Simulation summary

HSE gives a germanium dopant on a rhodium site (Ge_{Rh}) in B2 RhAl [Pm-3m, #221] (1 in 32) (remark: doubtful) a ΔE_sub of 4.62 eV.
r²SCAN predicts that a germanium dopant on a boron site (Ge_{B}) (site 2 of 2) in orthorhombic FeB₄O₇ [Cmcm, #63] (1 in 16) has a total magnetic moment per cell of 15 μB and a highest spin magnetic moment among all atomic sites of 3.369 μB.
HSE predicts that a lithium dopant on an aluminum site (Li_{Al}) in θ-Al₂Cu (6.25% Li) has a mean density of states in a window of roughly ±0.4 eV centred on E_F of 0.292 states/eV per atom.
WC predicts that cubic TiCu₅ [F-43m, #216] has a mean density of states in a window of roughly ±0.4 eV centred on E_F of 0.593 states/eV per atom.
r²SCAN+D3(BJ) gives a 2D sheet of rhombohedral Bi₂S₂Te [R3m, #160] (1 layer) an E_f of -0.35 eV/atom.
HSE gives a neutral Ge vacancy (site 3 of 12) in Ge3Si [Pm] (64-atom cell, Si-rich) (remark: doubtful: it includes the strain energy of another functional's geometry) a defect formation enthalpy ΔH_f of 3.75 eV.
SevenNet-0 (machine-learned potential) gives orthorhombic TaV₃Pt₄ [Fmm2, #42] a polycrystalline transverse sound velocity of 1.371 km/s and an elastic Debye temperature θ_D of 187.8 K.
SevenNet-l3i5 (machine-learned potential) predicts that Mg2PdAu8 [C2/m] has a V/N of 17.6 A^3/atom.
HSE predicts that a magnesium dopant on a nickel site (Mg_{Ni}) in cubic NiSi₂ [Fm-3m, #225] (1 in 16) (remark: doubtful) has a mean density of states in a window of roughly ±0.4 eV centred on E_F of 0.239 states/eV per atom.
PET-MAD-S 1.6 (machine-learned potential) gives cubic CaAg₄Bi [F-43m, #216] a V/N of 21.4 A^3/atom.
HSEsol predicts that a (11-20) film of Ti2GaN (about 9 Å thick (on the ordered crystal's own axes)) has a computed bandgap energy of 0.00 eV.
DFT-LDA predicts that a (001)-oriented slab of InVO₄ (about 7 Å thick, with Se for the outermost O) has a workfunction of 5.10 eV.
r²SCAN predicts that a (11-20)-oriented slab of YbHg₂ (about 10 Å thick, with Mg for the outermost Hg) (remark: doubtful) has a mean density of states in a window of roughly ±0.2 eV centred on E_F of 0.742 states/eV per atom.
HSE gives a (100)-oriented monoclinic Tl₅Br₄I surface [C2/m, #12] (13.5 Å film) a computed bandgap energy of 3.22 eV.
HSE gives a (010)-oriented orthorhombic AgCoF₄ surface [Cmmm, #65] (10.9 Å film) (remark: not the ground state) an E_surf of 0.13 J/m2.
PBEsol+DMFT predicts that rhombohedral Cu₃HgCo₄S₈ [R-3m, #166] has a max. long-lived d moment (PM state) of 0.186 μB, a maximum short-time (τ = 0) d-shell moment of 1.302 μB and a quasiparticle mass enhancement 1/Z of 1.269.
HSE gives a molybdenum dopant on a sulfur site (Mo_{S}) in beta-GaS (1 in 16) a computed largest gap near E_F of 0.215 eV, a computed energy gap between occupied and unoccupied states of 0.000 eV, a total magnetic moment per cell of 4 μB and a highest spin magnetic moment among all atomic sites of 3.221 μB. Experiment gives undoped GaS (beta polytype, hexagonal, P63/mmc) a band gap of 2.59 eV (77 K).
GGA-PBEsol predicts that a neutral Ga vacancy (site 1 of 2) in MnRh4CuGa2 [P4/mmm] (32-atom cell, from the pure elements) (remark: not the ground state) has a defect formation enthalpy ΔH_f of 3.75 eV.
PET-OMat-S+D3(BJ) (machine-learned potential) predicts that a gallium dopant on a boron site (Ga_{B}) in orthorhombic In₂AlBSb₄ [Pmm2, #25] (1 in 4) has a ΔE_sub of -1.94 eV.
GGA-PBEsol predicts that the (100) surface of Ta4Ga2C [Pbam] (3.6 Å film) has a mean density of states in a window of roughly ±0.2 eV centred on E_F of 1.255 states/eV per atom.
GGA-PBEsol gives a (110)-oriented tetragonal Y₄AuAl₃ surface [P4/mmm, #123] (10.1 Å film) a mean density of states in a window of roughly ±0.2 eV centred on E_F of 0.696 states/eV per atom.
DSH predicts that a sulfur dopant on a tellurium site (S_{Te}) (3-fold site) in orthorhombic BaScAuTe₃ [Cmcm, #63] (1 in 18) has a computed largest gap near E_F of 1.325 eV and a computed energy gap between occupied and unoccupied states of 1.325 eV.
BLYP gives Ni4Co2AuIn3 [Pm] a mean density of states in a window of roughly ±0.4 eV centred on E_F of 1.050 states/eV per atom, an electron spin polarization in an energy window around E_F of -51.07 % and a highest spin magnetic moment among all atomic sites of 1.841 μB.
DFT-LDA predicts that neutral antisite silicon on the niobium sublattice (Si_{Nb}) in tetragonal NbWGeSi₃ [P4mm, #99] (24-atom cell, from the pure elements) (remark: doubtful: it includes the strain energy of another functional's geometry) has a defect formation enthalpy ΔH_f of 4.25 eV.